According to DFT (LDA), BaPb2S3 (P-3m1) has an average volume per atom of 26.9 Å³ per atom.

According to DFT-r2SCAN, CaPd3ZnAl (P2/m) has an average volume per atom of 17.5 Å³ per atom.

At the EAM (force field) level, MgZrCu (P4/nmm) (remark: doubtful: it relaxed to a cell whose proportions differ from the given one's by over 8%) shows an average volume per atom of 19.2 Å³ per atom.

At the HSE12s level, Au3Zn (P-6m2) shows an average volume per atom of 16.9 Å³ per atom. Experiment gives Au3Zn (Cmce) a volume of 16.26 Å³/atom (diffraction).

At the MACE-MPA-0+D3(BJ) (machine-learned potential) level, Cu2In2SO3 (Cm) (remark: doubtful: the cells may differ in a second way, such as a distortion that only some of them made, so their differences needn't come from the stated change) shows an average volume per atom of 14.6 Å³ per atom.

At the MS0 level, BaGe3Si (I4mm) shows an average volume per atom of 23.5 Å³ per atom.

At the DFT (LDA) level, Sn5SSe2Te2 (R3m) shows an average volume per atom of 26.9 Å³ per atom.

According to rVV10, WMo2STe3Se2 (Cm) (biaxial ε_∥ = +3%, (001) plane) has an average volume per atom of 24.8 Å³ per atom.

According to vdW-DF3-opt2, silicon carbide (I212121) (biaxial ε_∥ = -0.5%, (001) plane) has an average volume per atom of 11.0 Å³ per atom. In the lab, unstrained SiC (R3m) shows a volume of 10.33 Å³/atom (diffraction).

At the DFT-PBEsol level, FrRb3TeSe (I212121) shows an average volume per atom of 48.2 Å³ per atom.

According to DFT-PBEsol, ordered K0.5Na0.5BaBr3 (R3) has an average volume per atom of 38.3 Å³ per atom.

According to HISS, LaPdSiN (P4/nmm) has an average volume per atom of 16.5 Å³ per atom.